DFT results

Formula; Symmetry; System; Theory; Remark; Result; experimental value
In2Ti2O7; C2/m; -; hybrid DFT (HSE06); -; calculated band gap 4.88 eV; -
Cu3AsSe4; P-43m; Se-site Sb (SbSe), 1 in every 16 substituted; optB86b-vdW; -; density of states within about 0.4 eV of the Fermi level 0.479 states/eV per atom; -
RhCoNiAl3(110); P4mm; d_slab = 6.2 Å; BEEF-vdW; -; work function 4.98 eV; -
Ti3VFe4; P4/mmm; (110) surface, 6.1 Å film; DFT (PBEsol); -; surface energy 2.79 J/m²; -
SrLaGa2(010); P21/m; d_slab = 6.5 Å; HSE12s; doubtful: it includes the strain energy of another functional's geometry; surface energy 0.83 J/m²; -
Y3Au2Ga; P4/mmm; neutral Ga-on-Au antisite (GaAu), 24-atom simulation cell; DFT (r2SCAN); -; "mean outward shift of the defect site's first shell of neighbours 0.003 Å; largest shift of a host atom 0.175 Å"; -
Ti2Se3(10-11); R-3c; d_slab = 5.2 Å; MACE-MPA-0 (machine-learned potential); -; surface energy 0.44 J/m²; -
La2O(110); P4/mmm; d_slab = 7.7 Å; DFT (r2SCAN); -; surface energy 0.70 J/m²; -
Ca3Mg4Sc; P4/mmm; Ca-site Eu (EuCa) (next to 5 Ca, 8 Mg and 1 Sc), 1 in every 12 substituted; hybrid DFT (HSE06); doubtful: it includes the strain energy of another functional's geometry; substitution energy 0.01 eV; -
Rh2CuAl; P4/mmm; Al-site Ga (GaAl), 1 in every 8 substituted; DFT (r2SCAN); -; "lattice constant a 4.179 Å; lattice constant c 2.963 Å; mean distance from the doped site to its 8 nearest neighbours 2.565 Å; change in volume per atom 0.138 %"; -
Pb3SnSe4; Cmmm; -; SevenNet-l3i5 (machine-learned potential); -; formation energy -0.53 eV per atom; -
HfZr3GaSi; C2; -; DFT (r2SCAN); -; "transverse speed of sound in a polycrystal 3.233 km/s; elastic Debye temperature 395.0 K"; -
MnCo3(100); I4/mmm; d_slab = 5.2 Å; HSEsol; -; "density of states within about 0.2 eV of the Fermi level 0.197 states/eV per atom; spin polarisation near the Fermi level 10.35 %; largest spin moment on one atom 4.111 μB"; -
Li2CdGeS4; Pmn21; (010) surface, 13.6 Å film; HSEsol; -; calculated smallest direct gap 3.550 eV; bulk Li2CdGeS4 (Pmn21): band gap 3.15 eV
BaCaSb; P4/nmm; (100) surface, 12.3 Å film; r²SCAN+SOC; -; density of states within about 0.2 eV of the Fermi level 0.985 states/eV per atom; -
LaRhGe2(001); Cmcm; d_slab = 6.5 Å; DFT (PBEsol); -; work function 3.96 eV; -
Cd7Se5Te2; I-4m2; neutral Se vacancy (VSe) (site 2 of 3), 28-atom supercell, elemental reference states; DFT (r2SCAN); doubtful: the cell's symmetry or starting geometry may have kept it from a lower structure; formation energy 2.99 eV; -
tungsten dinitride (WN2); P6422; -; hybrid DFT (HSE06); doubtful: it includes the strain energy of another functional's geometry; formation energy -0.13 eV per atom; -
Y6GeP2Se3; P-1; -; DFT (PBEsol); doubtful: it relaxed to a cell whose proportions differ from the given one's by over 8%; density of states within about 0.4 eV of the Fermi level 0.283 states/eV per atom; -
germanium(II) telluride (GeTe); R-3m; two-dimensional structure, 1 ML; hybrid DFT (HSE06); -; electron affinity 3.70 eV; GeTe (R3m): electron affinity 4.2 eV (2e+20 carriers per cm³, from Al-Al2O3-GeTe junction, tunnelling)
Ca3AsP2; P-62m; neutral As self-interstitial (As_i), 36-atom supercell, elemental reference states; PET-OMat-S (machine-learned potential); -; formation energy 1.14 eV; -
SrSb2Se4; Fdd2; -; hybrid DFT (HSE06); -; "calculated widest gap near the Fermi level 1.830 eV; calculated gap between filled and empty levels 1.830 eV"; -
Ca4Sb2S; I-42d; neutral Sb vacancy (VSb), 28-atom supercell, elemental reference states; hybrid DFT (HSE06); doubtful: it includes the strain energy of another functional's geometry; formation energy 4.03 eV; -
W2Ag2CuAl3; P4mm; -; DFT (PBEsol); -; density of states within about 0.4 eV of the Fermi level 0.598 states/eV per atom; -